Computed values

- Pb₄Zn₂Se₃Te₃ (Cm), 1.5 GPa: DFT-PBEsol atomic volume 28.1 Å3/atom
- Na₂LiWO₃Cl₃ (R3): DFT-PBEsol atomic volume 16.9 Å3/atom
- C4H9PO4S (Pc): MACE-MPA-0+D3(BJ) (machine-learned potential) atomic volume 11.2 Å3/atom
- C₆H₆N₂OS₂ (P2₁), 1 GPa: r²SCAN+D3(BJ) atomic volume 10.5 Å3/atom; vs lab value: C6H6N2OS2 (P21) at ambient pressure: volume = 11.79 Å³/atom (203 K, diffraction)
- Ga₆S₂OSe₆ (Imm2): DFT (r2SCAN) atomic volume 23.8 Å3/atom
- CuCPS (R3m), R3m atomic arrangement with 40% mixed pairs: DFT (r2SCAN) atomic volume 19.6 Å3/atom
- TaNb2Ni2Al7 (Cm), -1% biaxial strain in the (100) plane: MACE-MPA-0 (machine-learned potential) atomic volume 14.9 Å3/atom
- Hg₄ZnSeTe₄ (Cm): Stillinger-Weber (force field) atomic volume 31.4 Å3/atom
- CsCl-type MnPd, +1.2% equibiaxial strain in (001): DFT (r2SCAN) (remark: not the ground state) atomic volume 14.9 Å3/atom; vs lab value: unstrained MnPd (Pm-3m): volume = 15.63 Å³/atom (diffraction)
- wurtz-stannite Cu₂CdSiS₄: PET-OMat-S (machine-learned potential) atomic volume 19.5 Å3/atom; vs lab value: volume = 19.24 Å³/atom (diffraction)
- UCoP₂ (P4/nmm): DFT (r2SCAN) (remark: doubtful) atomic volume 15.9 Å3/atom
- BeMg₃S₂Se₂ (R3m), -1.5% equibiaxial strain in (101̄0): DFT (r2SCAN) atomic volume 22.1 Å3/atom
- HfFeIr₆ (Fm3̄m): DFT (r2SCAN) (remark: not the ground state) atomic volume 14.7 Å3/atom
- TiS (P6̄m2): DFT-PBEsol atomic volume 14.3 Å3/atom; vs lab value: TiS (R-3m): volume = 14.86 Å³/atom (diffraction)
- La2TeS (R-3m): vdW-DF3-opt1 atomic volume 28.7 Å3/atom
- W₃Mo₃Ni₂ (P4mm): DFT-PBEsol atomic volume 14.2 Å3/atom
- MnHg₃Se₄ (P4̄3m), FM spin arrangement: MS-PBEl atomic volume 28.7 Å3/atom
- RhPd (I4₁/amd), uniaxial strain ∥ [001]: +3%: DFT-PBEsol atomic volume 14.1 Å3/atom
- Pb₂CdSnS₄ (R3̄m): BEEF-vdW atomic volume 25.5 Å3/atom
- In7P2As3Sb2 (Cm): DFT-PBEsol atomic volume 29.1 Å3/atom
- HfFe₂Pd₉ (P4/mmm): DFT-PBEsol atomic volume 14.5 Å3/atom
- C₅H₁₀CdN₄O₄S₂ (P2₁2₁2₁), 4 GPa: rVV10 atomic volume 9.7 Å3/atom
- Nb₃W₆Ta₂Mo (Immm), 1.5 GPa: PET-MAD-S 1.6 (machine-learned potential) atomic volume 16.6 Å3/atom
- OsHBr₂Cl₄ (C2/m), -1% equibiaxial strain in (100): CHGNet 0.3.0+D3(BJ) (machine-learned potential) atomic volume 24.1 Å3/atom